ZrGa2-type TiAl2 (-3% biaxial strain parallel to (100)) was studied in EAM (force field), where its atomic volume equals 16 Å³/atom. Measurements on unstrained TiAl2 (Cmmm) find a volume of 16.09 Å³/atom (diffraction).
Within MACE-MPA-0 (machine-learned potential), tetragonal CsMg4PAs2 in P4/mmm, No. 123 (pressure: 4.5 GPa) is found to have an atomic volume of 23 Å³/atom.
Within r²SCAN+SOC, Nb3TiC2Ge2 in P3m1 is found to have an atomic volume of 14 Å³/atom.
AgNCO in Cmcm (+0.8% biaxial strain in the (010) plane) was studied in MACE-MPA-0+D3(BJ) (machine-learned potential), where its atomic volume equals 16 Å³/atom.
Within rev-vdW-DF2, orthorhombic sulfur dioxide in Aea2, No. 41 (pressure: 1 GPa) is found to have an atomic volume of 17 Å³/atom. Experiment gives SO2 (Aea2) at ambient pressure a volume of 18.45 Å³/atom (143 K, diffraction).
orthorhombic Rb2K2SrCa3Sb4 in Fmm2, No. 42 was studied in PBEsol, where its atomic volume equals 40 Å³/atom.
rutile germanium dioxide in P4_2/mnm, No. 136 (-1% [110] uniaxial strain) was studied in r²SCAN-L, where its atomic volume equals 9 Å³/atom. When unstrained GeO2 (P42/mnm) is measured, the volume is 9.20 Å³/atom (diffraction).
Within r²SCAN-L, TiWCAs in P63mc is found to have an atomic volume of 13 Å³/atom.
Within PET-MAD-S 1.6 (machine-learned potential), zinc-blende ZnS in F-43m (-0.8% biaxial strain in the (110) plane) is found to have an atomic volume of 19 Å³/atom. Experimentally, unstrained ZnS (F-43m) has a volume of 19.78 Å³/atom (diffraction).
Within PBEsol, rhombohedral tellurium trioxide in R-3c, No. 167 (+1.6% biaxial strain parallel to (10-10)) is found to have an atomic volume of 12 Å³/atom. Measurements on unstrained TeO3 (R-3c) find a volume of 11.35 Å³/atom (diffraction).
orthorhombic Nb-Au compound Nb2Au3 in Immm, No. 71 was studied in HSE06, where its atomic volume equals 17 Å³/atom.
cubic barium scandium hafnium oxide Ba2ScHfO6 in Fm-3m, No. 225 was studied in r²SCAN, where its atomic volume equals 15 Å³/atom.